Simulation summary

germanium(IV) oxide (Ama2, no. 40) by DFT (r2SCAN) => atomic volume 16.3 Å³ per atom [lab value: GeO2 (P42/mnm): volume = 9.22 Å³/atom (diffraction)]
RuPtGa₂ (P4/mmm, no. 123) by DFT (r2SCAN) => atomic volume 14.0 Å³ per atom
WPd₄ (I4/mmm, no. 139) by hybrid DFT (HSE06) => atomic volume 15.0 Å³ per atom
hafnium digermanide (Fddd, no. 70) by r2SCAN+SOC => atomic volume 17.6 Å³ per atom [lab value: HfGe2 (Cmcm): volume = 18.03 Å³/atom (diffraction)]
KInS (Cmcm) by DFT-PBEsol => atomic volume 28.9 Å³ per atom
Ir₄Sb₃AsTe₄ (Cm, no. 8) by hybrid DFT (HSE06) => atomic volume 22.2 Å³ per atom
RuAuF6 (R-3) by r2SCAN+rVV10 (remark: not the ground state) => atomic volume 13.8 Å³ per atom
ZrPb₂CGe₂ (I4̄m2, no. 119) by DFT-PBEsol => atomic volume 22.9 Å³ per atom
BePb2Zn2Te5 (R3m) by DFT-PBEsol => atomic volume 32.0 Å³ per atom
Sr₂PtAu (P4/mmm, no. 123) by hybrid DFT (HSE06) => atomic volume 26.6 Å³ per atom
L10 titanium monoaluminide by DFT (r2SCAN) => atomic volume 16.1 Å³ per atom
In₂GaN₃ (P3̄m1, no. 164), (0001) in-plane biaxial strain of -2% by PET-OMat-S+D3(BJ) (machine-learned potential) => atomic volume 11.3 Å³ per atom
CaSn2Se3 (I4/mmm) by mBEEF => atomic volume 27.3 Å³ per atom
silver aluminium diselenide (P3m1, no. 156), (0001) in-plane biaxial strain of -1.5% by DFT (r2SCAN) => atomic volume 20.9 Å³ per atom [lab value: unstrained AgAlSe2 (I-42d): volume = 23.83 Å³/atom (diffraction)]
rock-salt LaO (Fm-3m), -1.5% biaxial strain in the (001) plane by rVV10 => atomic volume 17.2 Å³ per atom
BaBe₂PAs (I4mm, no. 107) by DFT (r2SCAN) => atomic volume 19.0 Å³ per atom